- CSiSn6 (P3m1, trigonal), (0001)-plane biaxial strain: +1.5%: r2SCAN density of states within about 0.2 eV of the Fermi level 0.225 states/eV per atom, energy relative to the unstrained cell 3.990 meV/atom, mean in-plane stress, positive in tension 1.520 GPa
- C2NbTa2Ti (Pm, monoclinic): r2SCAN+rVV10 density of states within about 0.2 eV of the Fermi level 0.574 states/eV per atom
- AuLaPd4 (Cmmm, orthorhombic): r2SCAN-L density of states within about 0.2 eV of the Fermi level 0.488 states/eV per atom
- Ni2P2Ti (I4/mmm, tetragonal): optPBE-vdW density of states within about 0.2 eV of the Fermi level 0.452 states/eV per atom
- MgMoZn2 (P4/mmm, tetragonal), at the lattice parameters of MoAgZn2: mBEEF density of states within about 0.2 eV of the Fermi level 0.457 states/eV per atom, mean Fermi velocity 5.650 10⁵ m/s
- C2NbTa2W (P3m1, trigonal): MS-B86bl density of states within about 0.2 eV of the Fermi level 0.314 states/eV per atom
- WMoIrAl (F-43m): HSE06 density of states within about 0.2 eV of the Fermi level 0.127 states/eV per atom, shear modulus (Hill average) 139.0 GPa, Young's modulus (Hill average) 358.0 GPa, elastic constant C11 467.0 GPa, elastic constant C12 188.7 GPa, elastic constant C44 138.8 GPa
- SbSeY2 (P4/mmm, tetragonal): r2SCAN density of states within about 0.2 eV of the Fermi level 0.352 states/eV per atom, mean Fermi velocity 7.267 10⁵ m/s
- Au5Cu3 (P4/mmm): r2SCAN+D3(BJ) density of states within about 0.2 eV of the Fermi level 0.286 states/eV per atom
- AlGaHgSc (Pmmm, orthorhombic): r2SCAN density of states within about 0.2 eV of the Fermi level 0.314 states/eV per atom, mean Fermi velocity 8.143 10⁵ m/s
- Co4ScZn (F-43m, cubic), +4.5% uniaxial deformation along [111]: PBEsol density of states within about 0.2 eV of the Fermi level 1.232 states/eV per atom, spin polarisation near the Fermi level -63.66 %, largest spin moment on one atom 1.319 μB, energy relative to the unstrained cell 12.66 meV/atom, uniaxial stress, positive in tension 7.437 GPa
- MoRu3 (P63/mmc, hexagonal): LDA density of states within about 0.2 eV of the Fermi level 0.958 states/eV per atom
- La2ScZn3 (P4/mmm, tetragonal): r2SCAN+SOC density of states within about 0.2 eV of the Fermi level 0.963 states/eV per atom
- ordered Hf0.5Zr0.5B2 (P6/mmm, hexagonal): HSE06 density of states within about 0.2 eV of the Fermi level 0.080 states/eV per atom, shear modulus (Hill average) 262.5 GPa, Young's modulus (Hill average) 587.4 GPa, elastic constant C11 628.7 GPa, elastic constant C12 54.89 GPa, elastic constant C13 117.8 GPa; vs measured: Hf0.5Zr0.5B2 (alloy, P6/mmm): Young's modulus = 528.2 GPa (98% dense, micro-indentation)
- AuMg3Si2Y3 (P-62m, hexagonal): rSCAN density of states within about 0.2 eV of the Fermi level 0.245 states/eV per atom
- N4Sc4Zr (I4/m, tetragonal): r2SCAN density of states within about 0.2 eV of the Fermi level 0.316 states/eV per atom